DFT results

Calculations on Zn<sub>2</sub>AlNS<sub>2</sub> (Cmc2<sub>1</sub>, no. 36) with GGA-PBEsol yield a ΔH<sub>f</sub> of -0.88 eV/atom.

With r²SCAN, we obtain for Nb<sub>4</sub>Ag (I4/m, no. 87) (on the lattice of Mo4Ag) a bulk modulus of 253 GPa.

With optB88-vdW, we obtain for UAu<sub>2</sub>Si<sub>2</sub> (I4/mmm, no. 139) a calculated band-gap energy of 0.00 eV. Measurements on it find a band gap of 0 eV (a metal, no gap).

With GGA-PBEsol, we obtain for Ir3Fe3Pt (Cmcm) a magnetization M of 0.00 μB/atom.

With LDA, we obtain for C<sub>9</sub>Fe<sub>3</sub>O<sub>9</sub>Te<sub>2</sub> (P-1, no. 2) (at 1.5 GPa) (remark: doubtful) a directionally averaged hole effective mass (harmonic mean) of 5.203 mₑ.

Calculations on ordered CsPt<sub>2</sub>Se<sub>0.5</sub>S<sub>2.5</sub> (Cm, no. 8) with HSE (remark: doubtful: two programs disagree under PBEsol) yield a directionally averaged hole effective mass (harmonic mean) of 1.691 mₑ.

With r2SCAN+D4+SOC, we obtain for C<sub>13</sub>H<sub>10</sub>N<sub>4</sub>Te<sub>5</sub> (C2, no. 5) (+1.5% biaxial strain in the (010) plane, other dimensions held) (remark: doubtful) a conduction-band effective mass of 2.85 mₑ.

With WC, we obtain for ScPtAuAl (F-43m, no. 216) a calculated band-gap energy of 0.00 eV.

With HSE, we obtain for ordered Hf<sub>0.5</sub>Zr<sub>0.5</sub>Mo<sub>2</sub>O<sub>8</sub> (C2, no. 5) (+1% biaxial strain in the (001) plane) a calculated band-gap energy of 4.31 eV.

Calculations on Rb3SiTe3 (C2/m) (on the lattice of K3SiTe3) with SevenNet-0 (machine-learned potential) yield a bulk modulus of 16 GPa.

With MS2, we obtain for BaSrRhH5 (Imm2) (+1.2% uniaxial strain along [100]) a calculated band-gap energy of 0.58 eV.

Calculations on pyrochlore TlTaO<sub>3</sub> with r²SCAN yield a calculated E<sub>g</sub> (direct) of 1.464 eV.

Calculations on Ti<sub>2</sub>Si<sub>2</sub>O<sub>7</sub> (C2/m, no. 12) (+2.25% uniaxial strain along [010]) with LDA yield a magnetization M of 0.17 μB/atom.

With rVV10, we obtain for Mg<sub>2</sub>Pd<sub>6</sub>B (Fm-3m, no. 225) a DOS within ~0.2 eV of E<sub>F</sub> of 0.353 states/eV per atom.

Calculations on AuCu<sub>4</sub> (I4/mmm, no. 139) with vdW-DF3-opt2 (remark: doubtful: it includes the strain energy of another functional's geometry) yield a ΔH<sub>f</sub> of 0.01 eV/atom.

Calculations on Mg<sub>2</sub>SiS<sub>4</sub> (P-3m1, no. 164) (+2% uniaxial strain along [11-20]) with HSE yield a conduction-band effective mass of 0.33 mₑ.

With HSE, we obtain for Sr<sub>3</sub>SiH<sub>2</sub> (Cmcm, no. 63) a ΔH<sub>f</sub> of -0.45 eV/atom.

Calculations on CeGa (Cmcm) with GGA-PBEsol yield a V/N of 24.1 A^3/atom.

Calculations on TaNb<sub>6</sub>WC<sub>4</sub> (P3m1, no. 156) (at 8 GPa) with r2SCAN+SOC yield a calculated band-gap energy of 0.00 eV.

Calculations on Fe<sub>4</sub>CoIn<sub>2</sub> (R-3m, no. 166) (+1.5% uniaxial strain along [0001]) with GGA-PBEsol yield a V/N of 13.5 A^3/atom.

Calculations on MgCoMn2B (P4/mmm) with BEEF-vdW yield a magnetization M of 1.22 μB/atom.

Calculations on CaBeP2Te3Se3 (P1) with PET-MAD-S 1.6+D3(BJ) (machine-learned potential) yield a shear modulus (VRH average) of 11.58 GPa, an E<sub>VRH</sub> of 28.84 GPa and a VRH Poisson's ratio of 0.245.

Calculations on SrAg<sub>2</sub>SiO<sub>3</sub>Se (P1, no. 1) with GGA-PBEsol (remark: doubtful: it relaxed to a cell whose proportions differ from the given one's by over 8%) yield a V/N of 16.8 A^3/atom.

Calculations on alpha-magnesium sesquicarbide with PET-OMAD-S (machine-learned potential) yield a V/N of 12.5 A^3/atom.